Calculations on In2SbP [P-4m2] with GGA-PBE yield a volume of 30.9 Å³/atom.

Experimentally, Ta (Im-3m) has a volume of 18.01 Å³/atom (diffraction). Calculations on bcc Ta with PET-OMAD-S (machine-learned potential) yield a volume of 17.7 Å³/atom.

Calculations on ScGaN2 [P3m1] (-1% biaxial strain in the (0001) plane) with MACE-MPA-0 (machine-learned potential) yield an E_strain of 1.538 meV/atom and an average in-plane stress (σ_xx + σ_yy)/2 (tensile > 0) of -1.933 GPa.

With LDA (VWN), we obtain for rocksalt TaC [Fm-3m] (at 2 GPa) a theoretical energy gap of 0.00 eV.

In the lab, unstrained Sn (Fd-3m) shows a volume of 34.19 Å³/atom (diffraction). Calculations on gray tin (Sn) (+1.5% biaxial strain in the (001) plane) with r²SCAN yield a volume of 36.0 Å³/atom.

With GGA-PBEsol, we obtain for NbZrTi2N4 [P4/mmm] (remark: without LO-TO splitting) a highest phonon wavenumber at q = 0 (without LO–TO splitting) of 632 1/cm.

Calculations on Pt2Si [I4/mmm] (at 2 GPa) with GGA-PBEsol yield a volume change of -0.849 %.

Calculations on antiperovskite CdCNi3 with PET-OMAD-S (machine-learned potential) yield a shear modulus (VRH average) of 75.40 GPa, an aggregate Young's modulus Y (VRH) of 200.7 GPa, a C11 of 344.0 GPa, a C12 of 124.2 GPa, a C44 of 58.35 GPa and a ν_VRH of 0.331.

Calculations on AlBPSb [P3m1] with GGA-PBEsol (remark: without LO-TO splitting) yield a highest phonon wavenumber at q = 0 (without LO–TO splitting) of 660 1/cm.

In the lab, PbMoO4 (I41/a) shows a shear modulus of 25 GPa (wulfenite, single crystal, 298 K, isotropic average), a Young's modulus of 66 GPa, a C11 of 109 GPa (ultrasound velocities), a C12 of 61.9 GPa (single crystal) and a C13 of 52.8 GPa (single crystal). With GGA-PBEsol, we obtain for wulfenite (PbMoO4) [I41/a] a harmonic mean of the directional hole effective masses of 1.313 m_0, a shear modulus (VRH average) of 26.63 GPa, an aggregate Young's modulus Y (VRH) of 71.42 GPa, a C11 of 114.0 GPa, a C12 of 70.09 GPa and a C13 of 54.05 GPa.

Calculations on MgZn2Se2Te [P3m1] with GGA-PBEsol (remark: without LO-TO splitting) yield a highest phonon wavenumber at q = 0 (without LO–TO splitting) of 282 1/cm.

With PET-MAD-S 1.6+D3(BJ) (machine-learned potential), we obtain for MgHgS2 [P-4m2] (-1% uniaxial strain along [001]) an E_strain of 0.152 meV/atom and a uniaxial normal stress (compression negative) of -0.199 GPa.

In experiments on BaO (6-coordinated, Fm-3m) at ambient pressure, the bulk modulus is 66.2 GPa. With DFT-LDA, we obtain for rocksalt BaO (at 3 GPa) an incompressibility of 100 GPa.

Calculations on Hf2ZrCN2 [P3m1] with r2SCAN+SOC yield a volume of 12.1 Å³/atom.

Calculations on TiMoN [R3m] with PET-OMat-S (machine-learned potential) yield a C11 of 344.3 GPa, a C12 of 125.0 GPa, a C13 of 165.6 GPa, a C33 of 340.7 GPa and a C44 of -30.09 GPa.

Calculations on hexagonal close-packed Lu with GGA-PBE yield a density of states within about 0.2 eV of the Fermi energy of 1.729 states/eV per atom and an average electron speed at the Fermi level of 2.909 10⁵ m/s.